DFT results

LDA predicts that AsTe (Fm-3m) (+3.6% shear strain between [001] and [110]) has an electronic density of states near the Fermi level (within about 0.2 eV) of 0.497 states/eV per atom and an average band velocity magnitude at EF of 15.64 10⁵ m/s.

SG4 predicts that ZrRuSi (P-62m) has an electronic density of states near the Fermi level (within about 0.2 eV) of 0.449 states/eV per atom.

PBEsol+SOC predicts that tetragonal CsVSb (P4/nmm) has an electronic density of states near the Fermi level (within about 0.2 eV) of 1.107 states/eV per atom, a maximum site-projected spin moment of 0.665 Bohr magnetons and a magnitude of the largest atomic orbital magnetic moment of 0.014 Bohr magnetons.

PBEsol predicts that Y2WMoGe2C (Cm) (-3% uniaxial strain along [001]) (remark: doubtful: the average over energy may be far from the value at the Fermi level itself, and can even change the other way) has an electronic density of states near the Fermi level (within about 0.2 eV) of 0.276 states/eV per atom.

WC predicts that tetragonal CdGa2 (I4/mmm) (same cell size and shape as InGa2) has an electronic density of states near the Fermi level (within about 0.2 eV) of 0.400 states/eV per atom and an average band velocity magnitude at EF of 11.66 10⁵ m/s.

HSE06 predicts that tetragonal NbAg3 (P4/nmm) (-1% [001] uniaxial strain) has an electronic density of states near the Fermi level (within about 0.2 eV) of 0.373 states/eV per atom.

PBEsol predicts that monoclinic MnAlB (C2/m) (+3.6% (001) biaxial strain) has an electronic density of states near the Fermi level (within about 0.2 eV) of 0.301 states/eV per atom, an E(ε) − E(0) of 27.56 meV/atom and an average in-plane stress (tensile positive) of 11.19 GPa.

PBEsol predicts that monoclinic SrCaPd2Al4Si2 (C2) (-2.4% (100) biaxial strain) has an electronic density of states near the Fermi level (within about 0.2 eV) of 0.288 states/eV per atom and an average in-plane stress (tensile positive) of -3.850 GPa.

optB88-vdW predicts that rhombohedral bismuth cobaltite (R3m) has an electronic density of states near the Fermi level (within about 0.2 eV) of 0.723 states/eV per atom, a spin polarization near the Fermi level of -69.70 % and a maximum site-projected spin moment of 1.240 Bohr magnetons. In experiments on BiCoO3 (tetragonal perovskite, P4mm), the ordered moment is 3.24 μB (for Co, 5 K, neutron powder diffraction).

HSE06 gives L12 titanium trialuminide (uniaxial [110] strain of -3%, laterally clamped) an electronic density of states near the Fermi level (within about 0.2 eV) of 0.436 states/eV per atom, an average band velocity magnitude at EF of 6.470 10⁵ m/s, an E(ε) − E(0) of 10.06 meV/atom and a uniaxial stress (tension positive) of -7.401 GPa.

HSE06 gives monoclinic MnCoFe2Ni2 (P2/m) (same cell size and shape as MnCoPt2Ni2) an electronic density of states near the Fermi level (within about 0.2 eV) of 0.172 states/eV per atom, a spin polarization near the Fermi level of 35.40 % and a maximum site-projected spin moment of 4.102 Bohr magnetons.

SCAN+rVV10 gives hexagonal ScPdGa (P63/mmc) an electronic density of states near the Fermi level (within about 0.2 eV) of 0.409 states/eV per atom and an energy difference ΔE with respect to the Pnma phase of 14.11 meV/atom.

LAK predicts that rhombohedral WAl5 (R32) has an electronic density of states near the Fermi level (within about 0.2 eV) of 0.244 states/eV per atom.

AM05 predicts that tetragonal V2Si (I4/mcm) has an electronic density of states near the Fermi level (within about 0.2 eV) of 1.123 states/eV per atom.

r2SCAN predicts that SrCuO2 (Cmcm) (+1% uniaxial strain along [010]) has an electronic density of states near the Fermi level (within about 0.2 eV) of 0.358 states/eV per atom, a spin polarization near the Fermi level of -69.15 %, a maximum site-projected spin moment of 0.566 Bohr magnetons, an E(ε) − E(0) of 0.576 meV/atom and a uniaxial stress (tension positive) of 1.304 GPa.

r2SCAN gives cubic Hf3Al (Pm-3n) an electronic density of states near the Fermi level (within about 0.2 eV) of 0.911 states/eV per atom, an isotropic shear modulus μ (Hill approximation) of 62.46 GPa, an isotropic Young's modulus in the Voigt–Reuss–Hill (VRH) scheme of 158.0 GPa, a c11 of 218.6 GPa, a c12 of 58.94 GPa and a c44 of 52.98 GPa.

HSE06 gives orthorhombic Pb3YTe4 (Cmmm) an electronic density of states near the Fermi level (within about 0.2 eV) of 0.328 states/eV per atom.

PBEsol+SOC gives tetragonal Y3CoZn2 (P4/mmm) (external pressure of 1 GPa) (remark: doubtful: the average over energy may be far from the value at the Fermi level itself, and can even change the other way) an electronic density of states near the Fermi level (within about 0.2 eV) of 0.780 states/eV per atom.

LDA predicts that TiSi2-type titanium digermanide has an electronic density of states near the Fermi level (within about 0.2 eV) of 0.350 states/eV per atom.

PBEsol gives TiPt7 (I4/mmm) (+1% biaxial strain in the (001) plane) an electronic density of states near the Fermi level (within about 0.2 eV) of 0.913 states/eV per atom, an E(ε) − E(0) of 2.647 meV/atom and an average in-plane stress (tensile positive) of 3.304 GPa.

LDA gives cubic Fe3Ga (Pm-3n) an electronic density of states near the Fermi level (within about 0.2 eV) of 0.685 states/eV per atom, a spin polarization near the Fermi level of -3.82 % and a maximum site-projected spin moment of 2.157 Bohr magnetons. In experiments on Fe3Ga (Fm-3m), the ordered moment is 2.5 μB (for Fe).

PBEsol predicts that CeSn (Cmcm) (on the lattice of CeGa) (remark: doubtful) has an electronic density of states near the Fermi level (within about 0.2 eV) of 3.545 states/eV per atom.

WC predicts that tetragonal TiPtNiHg (I-4m2) has an electronic density of states near the Fermi level (within about 0.2 eV) of 0.972 states/eV per atom and an average band velocity magnitude at EF of 1.534 10⁵ m/s.

AM05+SOC predicts that rhombohedral ThBi (R-3m) (+2% [0001] uniaxial strain) has an electronic density of states near the Fermi level (within about 0.2 eV) of 1.073 states/eV per atom and an average band velocity magnitude at EF of 5.428 10⁵ m/s.